Computed values

With revPBE+D3, we obtain for rock-salt KF a lattice parameter along the a axis of 5.410 Å. In experiments on KF (Fm-3m), a = 5.348 Å (cubic NaCl).
Calculations on Ge with r²SCAN+D4 yield a lattice parameter along the a axis of 5.654 Å. As measured, Ge (Fd-3m) has a = 5.646 Å (298 K).
With PBE, we obtain for Na2MgC2O6 (space group #148) a lattice parameter along the a axis of 4.992 Å and a lattice parameter c of 16.669 Å. Experimentally, it has a = 4.946, c = 16.422 Å (diffraction).
Calculations on cesium yttrium mercury selenide (CsYHgSe3) (space group #63) with vdW-DF3-opt2 yield a lattice parameter along the a axis of 4.238 Å, a b-axis length of 15.749 Å and a lattice parameter c of 11.012 Å. In experiments on CsYHgSe3 (Cmcm), a = 4.223, b = 15.839, c = 10.997 Å (153 K, diffraction, on the paper's own axes).
With HSEsol, we obtain for chalcopyrite AgInS2 (space group I-42d) a lattice parameter along the a axis of 5.830 Å and a lattice parameter c of 11.228 Å. In the lab, it shows a = 5.828, c = 11.19 Å (chalcopyrite, L.T., 298 K).
With rVV10, we obtain for the Ta-Pt compound TaPt3 (space group #11) a lattice parameter along the a axis of 4.979 Å, a b-axis length of 5.657 Å, a lattice parameter c of 9.484 Å and an angle between the a and c axes of 100.61 deg.
Calculations on orthorhombic ZnSb with r2SCAN yield a lattice parameter along the a axis of 6.217 Å, a b-axis length of 7.734 Å and a lattice parameter c of 8.135 Å. As measured, ZnSb (Pbca) has a = 6.218, b = 7.741, c = 8.115 Å (diffraction, on the paper's own axes).
With HSEsol, we obtain for Zn2MoO4(TeO3) (space group P21) a lattice parameter along the a axis of 5.125 Å, a b-axis length of 8.421 Å, a lattice parameter c of 7.211 Å and an angle between the a and c axes of 100.15 deg.
Calculations on the Ho-Rh compound HoRh (space group #221) with PBE0 yield a lattice parameter along the a axis of 3.383 Å. Experimentally, HoRh (Pm-3m) has a = 3.388 Å.
Calculations on YNi2B2C (space group I4/mmm) with PBE+D3 yield a lattice parameter along the a axis of 3.511 Å and a lattice parameter c of 10.328 Å. As measured, it has a = 3.53, c = 10.57 Å (body-centered tetragonal, single crystal, x-ray diffraction).
With AM05, we obtain for scandium silicide (Sc5Si3) (space group #193) a lattice parameter along the a axis of 7.828 Å and a lattice parameter c of 5.742 Å. When it is measured, a = 7.861, c = 5.812 Å (cell quoted from ICSD entry 23932).
With HSE06, we obtain for barium strontium titanium oxide (Ba3Sr2Ti5O15) (space group #12) a lattice parameter along the a axis of 16.725 Å and a b-axis length of 5.581 Å.
With r²SCAN+rVV10, we obtain for the W-Al compound WAl4 (space group #8) a lattice parameter along the a axis of 5.234 Å, a b-axis length of 17.660 Å, a lattice parameter c of 5.192 Å and an angle between the a and c axes of 99.73 deg.
With MS2, we obtain for α-GaAsO4 a lattice parameter along the a axis of 4.997 Å and a lattice parameter c of 11.460 Å. Experimentally, it has a = 4.993, c = 11.366 Å (293 K, diffraction).
With rev-vdW-DF2, we obtain for hexagonal Mn5Si3 a lattice parameter along the a axis of 6.740 Å and a lattice parameter c of 4.609 Å. When Mn5Si3 (P63/mcm) is measured, a = 6.898, c = 4.802 Å (hexagonal D8_8).
Calculations on sodium barium copper sulfide (NaBa2Cu3S5) (space group #12) with rev-vdW-DF2 yield a lattice parameter along the a axis of 16.454 Å, a b-axis length of 5.526 Å, a lattice parameter c of 10.320 Å and an angle between the a and c axes of 98.48 deg.
Calculations on paramelaconite (Cu4O3) with vdW-DF-cx yield a lattice parameter along the a axis of 5.815 Å and a lattice parameter c of 9.845 Å. When it is measured, a = 5.84, c = 9.93 Å (paramelaconite, tetragonal).
Calculations on SrCrO4 (space group P21/c) with revPBE yield a lattice parameter along the a axis of 6.914 Å, a b-axis length of 7.595 Å, a lattice parameter c of 8.820 Å and an angle between the a and c axes of 125.81 deg. In experiments on it, a = 7.065, b = 7.376, c = 6.741 Å (monazite-type, P21/n setting, powder XRD, on the paper's own axes).
With r2SCAN, we obtain for dysprosium nickel antimonide (DyNiSb) (space group #216) a lattice parameter along the a axis of 6.308 Å. As measured, it has a = 6.308 Å (diffraction).
Calculations on thallium mercury telluride (Tl2Hg3Te4) (space group #15) with MS2 yield a lattice parameter along the a axis of 12.632 Å, a b-axis length of 7.417 Å, a lattice parameter c of 13.661 Å and an angle between the a and c axes of 118.07 deg.
Calculations on L21 SnHfNi2 with MS2 yield a lattice parameter along the a axis of 6.176 Å. In experiments on it, a = 6.237 Å (AlCu2Mn type, powder).
Calculations on C15 Co2Hf (space group #227) with BLYP yield a lattice parameter along the a axis of 6.964 Å. Experiment gives it a = 6.896 Å (C15, 298 K).
With LAK, we obtain for V4Ba2Te3O18 (space group #15) a lattice parameter along the a axis of 20.036 Å, a b-axis length of 5.720 Å, a lattice parameter c of 14.881 Å and an angle between the a and c axes of 99.27 deg.
With r2SCAN, we obtain for the Zr-Ag compound Zr2Ag (space group #139) a lattice parameter along the a axis of 3.260 Å and a lattice parameter c of 12.018 Å. In experiments on it, a = 3.246, c = 12.004 Å (X-ray powder diffraction).
Calculations on SmBiW2O9 (space group Pnma) with r²SCANh yield a lattice parameter along the a axis of 32.357 Å, a b-axis length of 5.655 Å and a lattice parameter c of 4.002 Å. In the lab, it shows a = 32.38, b = 5.664, c = 3.996 Å (293 K, diffraction, on the paper's own axes).
With r2SCAN, we obtain for Sr2CaWO6 (space group P21/c) a lattice parameter along the a axis of 5.759 Å, a b-axis length of 5.876 Å, a lattice parameter c of 10.026 Å and an angle between the a and c axes of 125.22 deg. In experiments on it, a = 5.77, b = 5.854 Å (powder X-ray diffraction, on the paper's own axes).
With rVV10, we obtain for Er (space group #194) a lattice parameter along the a axis of 3.575 Å and a lattice parameter c of 5.566 Å. Experimentally, it has a = 3.559, c = 5.585 Å (hcp, 297 K).
With r²SCAN0, we obtain for B2 RuTi a lattice parameter along the a axis of 3.053 Å. In experiments on RuTi (Pm-3m), a = 3.06 Å (CsCl type).
Calculations on Cs (space group #225) with r²SCAN+D3 yield a lattice parameter along the a axis of 7.854 Å.
Calculations on CsCl-type RuHf with SCAN yield a lattice parameter along the a axis of 3.209 Å. Measurements on RuHf (Pm-3m) find a = 3.225 Å (diffraction).
Calculations on B20 CoSi (space group P213) with MS2 yield a lattice parameter along the a axis of 4.382 Å. In the lab, it shows a = 4.444 Å (B20).
Calculations on half-Heusler NiYSb with r²SCAN+D3 yield a lattice parameter along the a axis of 6.295 Å. Experiment gives NiYSb (F-43m) a = 6.312 Å (diffraction).